Compound & Space group & Method & Result & observed \\
\hline
HfZrOs$_2$ & Fm$\bar{3}$m & r2SCAN meta-GGA & formation energy -0.70 eV per atom & - \\
CdZn$_3$Se$_4$ & P$\bar{4}$3m & r2SCAN meta-GGA & formation energy -0.81 eV per atom & - \\
LiSc$_2$Re(110) surface & Fm$\bar{3}$m & r2SCAN meta-GGA & work function 3.70 eV & - \\
full-Heusler LiRhGa$_2$ & - & r²SCAN+rVV10 & volume 13.4 Å³ per atom & volume = 13.55 Å³/atom (diffraction) \\